Simulation summary

| formula | space group | system | method | remark | result | expt. |
|---|---|---|---|---|---|---|
| diamond cubic Sn | - | - | BLYP | - | mean atomic volume 39.7 Å^3/atom | volume = 34.19 Å³/atom (diffraction) |
| ordered Mg0.5Zn0.5O | No. 123 | biaxially strained by -1.5% in the (001) plane | DFT-LDA | - | computed largest eigenvalue gap in the neighborhood of the Fermi level 1.725 eV; computed E_LUMO − E_HOMO 1.725 eV | Mg0.5Zn0.5O (alloy): band gap = 4.5 eV (film, metastable solid solution) |
| HfVSi4 | Amm2 | - | r²SCAN | - | density of states within about 0.2 eV of the Fermi energy 0.532 states/eV per atom | - |
| TiVS4 | P-3m1 | neutral Ti vacancy, under -2.4% of biaxial strain in the (0001) plane, 24-atom cell, from the pure elements | PBE+D3(BJ) | - | E_form 6.92 eV | - |
| PtCoMo2Si8 | No. 10 | - | r²SCAN | - | computed VBM–CBM gap 0.00 eV | - |
| GaAlInN3 | No. 9 | - | SevenNet-0 (machine-learned potential) | - | bulk modulus B 167 GPa | - |
| MgBe4Au3 | R3 | neutral Mg-on-Au antisite, 32-atom cell | GGA-PBE | - | average nearest-neighbor outward relaxation at the defect site 0.057 Å; maximum atomic displacement in the host lattice 0.431 Å | - |
| ordered GeS0.5Se0.5(010) | No. 8 | d_slab = 9.6 Å | DFT-LDA | - | electron affinity (EA) 4.50 eV | - |
| In2Ga3As3Sb2 | Cm | - | HSE | - | computed E_LUMO − E_HOMO 0.123 eV | - |
| Cd6SSe3Te2 | No. 156 | Se_Cd⁰ center (site 1 of 6), supercell size: 36 atoms, reference: pure elements | DFT-LDA | doubtful: it includes the strain energy of another functional's geometry | E_form 2.97 eV | - |
| MoGeSi(110) | No. 107 | d_slab = 6.9 Å | revPBE | doubtful: it includes the strain energy of another functional's geometry | surface energy γ 1.78 J/m² | - |
| TaW3Mo | Fmm2 | (010) surface, 4.5 Å film | r²SCAN | - | ⟨d_NN⟩ 2.601 Å; height difference between the highest and lowest nuclei in the film 2.361 Å; minimum nearest-neighbour distance 2.546 Å | - |